Q: What does PBE give for tetrataenite (NiFe) (at 10 GPa)?
A: The net magnetic moment is 1.58 μB per atom.
In the lab, NiFe (alloy, Fm-3m) at ambient pressure shows a saturation moment per atom of 1.64 μB (magnetic induction).

Q: What does PET-MAD-S 1.6 (machine-learned potential) give for In2AlNAs2 (space group Imm2) (remark: without LO-TO splitting)?
A: The highest zone-center phonon frequency is 446 cm⁻¹.

Task: estimate the SevenNet-0+D3(BJ) (machine-learned potential) result for HfZr3O8 (space group P-42m).
Answer: formation energy -3.46 eV per atom

Q: What does GFN1-xTB (tight binding) give for InGa3P3As (space group Cm) (-1% biaxial strain in the (001) plane)?
A: The volume is 23.1 Å³ per atom.